Benchmark for Na3Gd(CO3)3 (Ama2)

Volume
- calculated, r²SCAN: 12.03 Å³/atom
- experiment: 12.14 Å³/atom (293 K, diffraction)